Calculated properties

Formula & Symmetry & Case & experimental value & Method & Remark & Result \\
\hline
InCuSe & R-3m & - & - & HSE06 & doubtful: it includes the strain energy of another functional's geometry & formation energy -0.06 eV/atom \\
USbTe & P4/nmm & - & volume 28.15 Å³/atom (diffraction) & PET-OMat-S (machine-learned potential) & - & volume 28.2 Å³/atom \\
SrLaCd$_{2}$Si$_{2}$ & Pmma & - & - & r2SCAN & - & volume 25.8 Å³/atom \\
Lu$_{2}$Pd$_{3}$ZnSi$_{4}$ & P$\bar{4}$m2 & - & - & MACE-MPA-0 (machine-learned potential) & - & formation energy -0.73 eV/atom \\
C$_{12}$H$_{10}$Cl$_{2}$CdN$_{2}$O$_{4}$ & P$\bar{1}$ & - & - & MS2 & doubtful: it includes the strain energy of another functional's geometry & formation energy -0.41 eV/atom \\
Ge$_{2}$H$_{7}$NS & Cc & - & - & r2SCAN+rVV10 & - & formation energy -0.13 eV/atom \\
Mg$_{2}$SnTe$_{4}$ & I$\bar{4}$2m & - & - & r2SCAN & - & elastic constant C13 20.54 GPa; elastic constant C33 32.45 GPa; elastic constant C44 17.82 GPa; Poisson's ratio (Hill average) 0.291; longitudinal speed of sound in a polycrystal 2.859 km/s; transverse speed of sound in a polycrystal 1.553 km/s \\
In & P6$_{3}$/mmc & - & In (I4/mmm): volume 26.02 Å³/atom (diffraction) & SCAN & - & volume 25.9 Å³/atom \\
CrAg$_{3}$S$_{4}$ & P$\bar{4}$3m & - & - & MACE-MPA-0 (machine-learned potential) & - & volume 29.9 Å³/atom \\
MgAg$_{2}$ZrSe$_{4}$ & I$\bar{4}$ & +3.6% biaxial strain in the (001) plane, other dimensions held & - & HSE06 & - & mean distance to the nearest neighbour 2.626 Å; shortest distance from Zr to its first shell of neighbours 2.564 Å; longest distance from Zr to its first shell of neighbours 2.564 Å \\
TiW$_{2}$O$_{8}$ & P$\bar{3}$m1 & - & - & LDA+U & - & hole mass (harmonic mean over directions) 3.610 m_e \\
In5NAs4 & I4/mmm & - & - & HSE06 & doubtful: it includes the strain energy of another functional's geometry & formation energy 0.11 eV/atom \\